DFT results

When Rb2AgNbSe4 (space group Fddd) is calculated with PET-OMat-S (machine-learned potential), the average volume per atom is 34 Å^3/atom. Experiment gives Rb2AgNbSe4 (Fddd) a volume of 32.20 Å³/atom (diffraction). We ran r2SCAN+D3(BJ) on CaCdV2O7 (space group C2) (remark: doubtful) and found that its direction-averaged hole mass mh (harmonic mean) is 3.408 m0.